DFT results

Within LAK, Pb2NI [R-3m, no. 166] is found to have an electronic DOS in a window of about ±0.2 eV centered on the Fermi energy of 0.072 states/eV per atom. Measurements on SiC (4H, P63mc) find a density of 3.2 g/cm³. SiC [P63/mmc, no. 194] was studied in PBE, where its ρ equals 3.924 g/cm^3, its mean distance to the closest neighbouring atom equals 2.040 Å, its a-axis lattice constant equals 2.871 Å, its unit-cell edge length c equals 4.754 Å and its minimum nearest-neighbour distance for Si equals 2.040 Å. Measurements on unstrained LiNbO3 (R3c) find a volume of 10.62 Å³/atom (293 K, diffraction). ferroelectric LiNbO3 [R3c] (-1% uniaxial strain along [1-100]) was studied in r²SCAN, where its cell volume per atom equals 10.5 Å³ per atom. cubic perovskite PbTiO3 (started as Pm-3m) was studied in GW (G0W0@PBE), where its computed lowest direct band-gap energy E_dir equals 2.828 eV. ReRu [P3m1, no. 156] was studied in PBEsol, where its electronic DOS in a window of about ±0.2 eV centered on the Fermi energy equals 0.752 states/eV per atom. Within PET-OMat-S (machine-learned potential), Ca2BVO6 [R3, no. 146] is found to have a C11 of 135.2 GPa, a C12 of 99.91 GPa, a C13 of 28.25 GPa, a C33 of 150.0 GPa and a C44 of -11.15 GPa. CuGaAl [F-43m] was studied in SevenNet-l3i5 (machine-learned potential), where its frequency of the lowest Γ-point optical mode (negative values denote imaginary frequencies) equals 160.5 1/cm. Within LDA, VPtTe4 [P2/m, no. 10] is found to have an electronic DOS in a window of about ±0.2 eV centered on the Fermi energy of 0.658 states/eV per atom, a spin polarization ratio near the Fermi energy of 47.30 % and a highest spin moment of any atom of 1.409 μB. PbGe2 [P-3m1] was studied in PBEsol, where its electronic DOS in a window of about ±0.2 eV centered on the Fermi energy equals 0.154 states/eV per atom. Within rVV10, Lu3ScN [Pm-3m, no. 221] (at 1.5 GPa) is found to have an electronic DOS in a window of about ±0.2 eV centered on the Fermi energy of 1.206 states/eV per atom. Within r²SCAN, CoNiGe2 [Pmn21, no. 31] (on the lattice of CoNiSi2) is found to have an electronic DOS in a window of about ±0.2 eV centered on the Fermi energy of 0.330 states/eV per atom. Within PBE+D3(BJ), WSSe [P-6m2] is found to have a frequency of the lowest Γ-point optical mode (negative values denote imaginary frequencies) of 28.83 1/cm. Within SCAN, Ti2AuCu [P4mm, no. 99] is found to have a cell volume per atom of 15.3 Å³ per atom. Nb8Al2C3N3 [P-3m1] was studied in r²SCAN, where its electronic DOS in a window of about ±0.4 eV centered on the Fermi energy equals 0.384 states/eV per atom. Ta3TiP4 [Pm-3m, no. 221] was studied in PET-OMat-S (machine-learned potential) (remark: without LO-TO splitting), where its highest Γ-point phonon frequency equals 342 1/cm. Within r²SCAN, Ga4I7 [R-3m, no. 166] (on the lattice of Ga4Br7) is found to have an electron effective mass of 0.26 m_0. ZnGeN2 [Ima2, no. 46] was studied in PET-MAD-S 1.6 (machine-learned potential), where its E_f equals 0.09 eV/atom. ordered Sn0.5Si1.5GeC [P3m1, no. 156] was studied in PET-MAD-S 1.6 (machine-learned potential), where its C44 equals 46.44 GPa. Within r²SCAN, GaB2N2P [P3m1, no. 156] (on the lattice of AlB2N2P) is found to have an electron effective mass of 0.42 m_0. Within PBE+U, Rb2KFe2O4 [Cmcm, no. 63] is found to have an E_f of -1.57 eV/atom. ordered Cd0.5Zn0.5S0.5Se0.5 [Pmm2, no. 25] was studied in r²SCAN, where its Debye temperature from elastic constants equals 247.3 K. Within r²SCAN, Ni2NH [P-4m2, no. 115] (at 16 GPa) (remark: doubtful) is found to have an electronic DOS in a window of about ±0.2 eV centered on the Fermi energy of 0.157 states/eV per atom. ordered Ti0.5Zr0.5N [P-6m2, no. 187] was studied in PBEsol, where its E_f equals -2.05 eV/atom. Within LDA, ordered Sc0.5In0.5N [C2/m, no. 12] is found to have an E_f of -1.12 eV/atom. A free-standing 2D crystal of SnAsSe3 (+4.8% uniaxial strain in its plane, at right angles to a shortest lattice vector, other dimensions held) was studied in PBEsol, where its strain energy equals 10.00 meV/atom and its uniaxial stress as force per unit width (positive for tension) equals 1.604 N/m. ZrWN2 [P-6m2] (+3% uniaxial strain along [0001], other dimensions held) was studied in PBE, where its electronic DOS in a window of about ±0.2 eV centered on the Fermi energy equals 0.144 states/eV per atom, its strain energy equals 13.10 meV/atom and its tension-positive uniaxial stress equals 13.01 GPa. LaOs3Si2 [P6/mmm, no. 191] was studied in LAK, where its computed band gap E_g equals 0.00 eV. Within r²SCAN, Al4Br7 [R-3m, no. 166] is found to have a cell volume per atom of 32.2 Å³ per atom. Experimentally, unstrained FeSi (P213) has a density of 6.1 g/cm³. Experimentally, unstrained FeSi (cubic, P213) has a = 4.49 Å. epsilon-FeSi (-1% biaxial strain in the (111) plane) was studied in r²SCAN, where its a-axis lattice constant equals 4.383 Å, its ρ equals 6.621 g/cm^3, its mean distance to the closest neighbouring atom equals 2.248 Å, its shortest Fe–neighbor distance in the first coordination shell equals 2.243 Å, its longest Fe bond length in the first coordination shell equals 2.712 Å and its relative change in the (111) interplanar spacing equals 0.537 %. La4Pd3O10 [I4/mmm, no. 139] was studied in SevenNet-l3i5 (machine-learned potential) (remark: without LO-TO splitting), where its highest Γ-point phonon frequency equals 550 1/cm. Experimentally, ZnCO3 (R-3c) has a refractive index of 1.7 and a size of the birefringence of 0.23 (smithsonite, at 589 nm). smithsonite (ZnCO3) [R-3c, no. 167] was studied in PBE, where its frequency of the lowest Γ-point optical mode (negative values denote imaginary frequencies) equals 140.2 1/cm, its average high-frequency dielectric constant equals 3.415, its direction-averaged n(0) equals 1.848 and its optical birefringence (extraordinary minus ordinary) equals -0.255. Within PBE+D3, GaAlO3 [R-3c] (remark: doubtful: it includes the strain energy of another functional's geometry) is found to have an E_f of -2.36 eV/atom.